We ran DFT-PBE on a sheet of CoTe2 and found that its near-Fermi-level density of states (DOS, window half-width ≈ 0.2 eV) is 0.653 states/eV per atom.
We ran rev-vdW-DF2 on hexagonal BN (-3% uniaxial deformation along [11-20]) and found that its avg. transverse strain ε_T is 0.231 %.
We ran DFT-PBE on cubic CaF2 (space group Fm-3m, cubic) and found that its volume is 13.9 Å³/atom. Experiment gives it a volume of 13.59 Å³/atom (298 K, diffraction).
We ran MACE-MPA-0 (machine-learned potential) on AlB3N2Sb2 (space group R3m) (remark: doubtful: it relaxed to a cell whose proportions differ from the given one's by over 8%) and found that its lowest zone-center optical phonon frequency (negative if imaginary) is -259.3 cm^-1.